Calculated properties

Mg8SSe7 (P3m1)
functional: PBEsol
calculated energy gap: 2.59 eV

NiCo2 (Fd-3m, No. 227)
functional: PBEsol
volumetric mass density: 8.884 g/cc
mean nearest-neighbour distance: 2.399 Å
a: 6.415 Å
average distance from the Ni site to its 16 nearest neighbors: 2.689 Å

CdZn7Te8 (R3m, No. 160)
functional: MACE-MPA-0 (machine-learned potential)
elastic tensor component C44: 16.03 GPa
ν (Hill average): 0.313
polycrystalline longitudinal sound velocity: 3.582 km s⁻¹
vt (polycrystal): 1.868 km s⁻¹
elastic-constant Debye temperature TD: 198.7 K

BaPdRhGe2 (F222)
functional: PBEsol
calculated energy gap: 0.00 eV

hexagonal FeGe, -3% uniaxial strain parallel to [0001]
functional: r²SCAN
a: 5.009 Å
lattice parameter c: 3.988 Å
volumetric mass density: 7.385 g/cc
mean nearest-neighbour distance: 2.470 Å
min. Fe–1NN distance: 2.463 Å
maximum first-shell bond length around iron: 2.505 Å
measured: FeGe (B35 (CoSn-type) kagome, above CDW transition, P6/mmm): a = 4.983, c = 4.049 Å (single crystal, 150 K, synchrotron single-crystal XRD)

Al4NP2Sb (Amm2), Pm order with 62% unlike pairs
functional: PET-OMAD-S (machine-learned potential)
atomic volume: 19.2 Å^3/atom

VSiP (P4/nmm, No. 129)
functional: HSE12s
atomic volume: 12.8 Å^3/atom

BaSrTl4S4 (P2/m, No. 10)
functional: LDA
atomic volume: 28.2 Å^3/atom

C14H8S6 (P21/c, No. 14), under 3 GPa
functional: PET-OMat-S+D3(BJ) (machine-learned potential)
remark: without LO-TO splitting
highest-frequency Γ mode without LO–TO splitting: 3224 1/cm

CsRbPdSe2 (Imm2)
functional: PBEsol
atomic volume: 30.0 Å^3/atom

AlGa2 (I4/mmm, No. 139)
functional: PET-OMat-S (machine-learned potential)
atomic volume: 18.2 Å^3/atom

SnZn4S3Se2 (Imm2, No. 44)
functional: HSE06
calculated energy gap: 1.38 eV